{"formula": "FeCoNi", "sg": "P3m1", "xc": "MACE-MPA-0 (machine-learned potential)", "bulk modulus [GPa]": 163, "lab value": "FeCoNi (alloy, Fm-3m): bulk modulus = 177 GPa (from single-crystal sound velocities)"}
{"formula": "ordered MnAlSi0.5Ge0.5", "sg": "P4/nmm", "case": "superlattice with 2/2 periodicity", "xc": "SevenNet-0 (machine-learned potential)", "bulk modulus [GPa]": 116}
{"formula": "indium aluminum gallium nitride InAlGaN3", "sg": "Pmm2", "case": "superlattice with 1/1 periodicity", "xc": "PBE", "bulk modulus [GPa]": 159}
{"formula": "Ag-Cu-In-Sn compound Ag5CuInSn", "sg": "Pm", "case": "superlattice with 2/2 periodicity", "xc": "PET-MAD-S 1.6 (machine-learned potential)", "bulk modulus [GPa]": 82}
{"formula": "GeNbSiTi", "sg": "Pmm2", "xc": "PET-OMat-S (machine-learned potential)", "remark": "doubtful: it relaxed to a cell whose proportions differ from the given one's by over 8%", "bulk modulus [GPa]": 134}
{"formula": "tantalum titanium niobium carbide TaTiNb2C2", "sg": "P3m1", "case": "superlattice with 1/1 periodicity", "xc": "PET-OMat-S (machine-learned potential)", "bulk modulus [GPa]": 194}
{"formula": "scandium vanadium gallium arsenide ScVGaAs", "sg": "Pmn2_1", "xc": "PET-OMAD-S (machine-learned potential)", "bulk modulus [GPa]": 118}
{"formula": "ordered CdS0.25Se0.5Te0.25", "sg": "Pmmm", "xc": "MACE-MPA-0 (machine-learned potential)", "bulk modulus [GPa]": 52}
{"formula": "CsCl-type LiMg", "xc": "r²SCAN", "bulk modulus [GPa]": 27}
{"formula": "Ga2AsP", "sg": "P-4m2", "case": "2 + 2 superlattice", "xc": "PBE", "bulk modulus [GPa]": 68}
{"formula": "Cu-Ni-Mn-In compound CuNiMnIn", "sg": "P4/mmm", "case": "superlattice with 2/2 periodicity", "xc": "PET-OMat-S (machine-learned potential)", "bulk modulus [GPa]": 118}
{"formula": "ordered CsI0.5Br0.5", "sg": "P4/mmm", "case": "superlattice with 1/1 periodicity", "xc": "AM05", "bulk modulus [GPa]": 10}
{"formula": "germanium", "xc": "Tersoff (force field)", "bulk modulus [GPa]": 76, "lab value": "bulk modulus = 77 GPa (diamond structure, single crystal)"}
{"formula": "ordered Cd0.75Hg0.25Se0.25S0.25Te0.5", "sg": "P3m1", "case": "superlattice with 1/1 periodicity", "xc": "PET-MAD-S 1.6 (machine-learned potential)", "bulk modulus [GPa]": 44}
{"formula": "WMoS4", "sg": "P-6m2", "xc": "r2SCAN+rVV10", "bulk modulus [GPa]": 59}
{"formula": "CuTaO3", "sg": "R-3c", "xc": "SevenNet-0+D3(BJ) (machine-learned potential)", "bulk modulus [GPa]": 218}
{"formula": "Fe2Pt3PdNi2", "sg": "Pmm2", "xc": "EAM (force field)", "bulk modulus [GPa]": 204}
{"formula": "ordered KSn0.5Ge0.5Sb", "sg": "P3m1", "case": "superlattice with 1/1 periodicity", "xc": "r²SCAN", "bulk modulus [GPa]": 26}
{"formula": "FGeSiY3", "sg": "Pmm2", "case": "superlattice with 1/1 periodicity", "xc": "PET-MAD-S 1.6 (machine-learned potential)", "remark": "doubtful: it relaxed to a cell whose proportions differ from the given one's by over 8%", "bulk modulus [GPa]": 69}
{"formula": "BrCl2CsSn perovskite", "sg": "P4/mmm", "xc": "PET-OMat-S (machine-learned potential)", "bulk modulus [GPa]": 21}
{"formula": "ordered ScTa0.5Nb0.5O4", "sg": "Cmmm", "case": "superlattice with 1/1 periodicity", "xc": "MACE-MPA-0 (machine-learned potential)", "bulk modulus [GPa]": 180}
{"formula": "titanium tungsten oxide TiWO4", "sg": "P-42_1m", "case": "superlattice with 2/2 periodicity", "xc": "SevenNet-0 (machine-learned potential)", "remark": "doubtful: it relaxed to a cell whose proportions differ from the given one's by over 8%", "bulk modulus [GPa]": 191}
{"formula": "WMoSe2S2", "sg": "P-6m2", "case": "4 + 4 superlattice", "xc": "PBE+D3(BJ)", "bulk modulus [GPa]": 61}
{"formula": "ordered Al0.5Ga0.5As", "sg": "P3m1", "case": "superlattice with 3/3 periodicity", "xc": "MACE-MPA-0+D3(BJ) (machine-learned potential)", "bulk modulus [GPa]": 83}